hexagonal Ir₂B₃ (P6₃/mmc) by r2SCAN => average volume per atom 10.2 A^3/atom
antifluorite potassium telluride by r2SCAN+rVV10 => average volume per atom 44.6 A^3/atom; vs experiment: volume = 45.15 Å³/atom (diffraction)
orthorhombic TiO(SO₄)·H₂O (P2₁2₁2₁) by r2SCAN+rVV10 => average volume per atom 10.5 A^3/atom
rhombohedral Y₂Mn₂Co₁₅ (R3̄m) by r2SCAN => average volume per atom 12.9 A^3/atom
tetragonal HgBeTe₂ (I4̄2d) by r2SCAN+rVV10 => average volume per atom 27.7 A^3/atom
cristobalite-type boron arsenate (I4̄) by r2SCAN => average volume per atom 11.4 A^3/atom; vs experiment: volume = 11.26 Å³/atom (diffraction)
tetragonal Nb₃MoRu (I4mm) by r2SCAN+rVV10 => average volume per atom 16.5 A^3/atom
orthorhombic BaSCl (Immm) by r2SCAN+rVV10 => average volume per atom 31.9 A^3/atom
monoclinic KMnI₃ (P2₁/c) by HSE06 => average volume per atom 49.2 A^3/atom
monoclinic Be₂Si₂As₃P (C2) by r2SCAN => average volume per atom 18.4 A^3/atom
tetragonal LiBi (P4/mmm) by r2SCAN+rVV10 => average volume per atom 23.6 A^3/atom
monoclinic CoAuSe₄ (P2/m) by r2SCAN => average volume per atom 21.3 A^3/atom
rhombohedral Ba₂CuO₂Br (R3̄m) by r2SCAN+rVV10 => average volume per atom 25.7 A^3/atom; vs experiment: volume = 25.94 Å³/atom (diffraction)
InAsTe3 (Cmc21) by rev-vdW-DF2 => average volume per atom 30.2 A^3/atom
FeB-type LaSi (Pnma) by r2SCAN => average volume per atom 25.9 A^3/atom; vs experiment: volume = 25.16 Å³/atom (diffraction)
cubic Ti₆PtZn (Pm3̄) by r2SCAN => average volume per atom 16.0 A^3/atom